Computed values

- LiPbP (P4₂/mmc, no. 131): DFT-PBEsol volume per atom 25.3 Å³/atom
- ScYLu2O6 (R32), at 12 GPa: DFT-PBEsol (remark: doubtful) volume per atom 12.3 Å³/atom
- SnC (P6₃mc, no. 186): PET-OMAD-S (machine-learned potential) volume per atom 15.9 Å³/atom
- MnTe (Cmcm, no. 63), -1% uniaxial strain parallel to [010]: MACE-MPA-0 (machine-learned potential) (remark: doubtful: it relaxed to a cell whose proportions differ from the given one's by over 8%) volume per atom 23.9 Å³/atom [lab value: unstrained MnTe (P63/mmc): volume 26.62 Å³/atom (diffraction)]
- ZnTe (P6₃mc, no. 186), (0001) biaxial strain, ε = -1%: DFT-PBEsol volume per atom 27.6 Å³/atom [lab value: unstrained ZnTe (F-43m): volume 28.22 Å³/atom (diffraction)]
- MgCd₃Se₄ (Amm2, no. 38), +1.5% uniaxial strain parallel to [100]: DFT-PBE volume per atom 29.2 Å³/atom
- NbCl₂Br₂ (Cm, no. 8), at a pressure of 3 GPa: vdW-DF2 volume per atom 25.9 Å³/atom
- Cr₃Os₅B₂ (P4/mbm, no. 127): DFT-PBE volume per atom 12.4 Å³/atom
- GeSi₄C₅ (Cm, no. 8), at a pressure of 4 GPa: PET-OMat-S (machine-learned potential) volume per atom 10.6 Å³/atom
- KYOS (Pmm2, no. 25): DFT-PBEsol volume per atom 26.2 Å³/atom
- CaCuO2 (P4/mmm), -1.5% biaxial strain in the (100) plane: DFT-PBEsol volume per atom 11.3 Å³/atom
- InGaTeSe (P2/m), at 3 GPa: DFT-PBE volume per atom 24.9 Å³/atom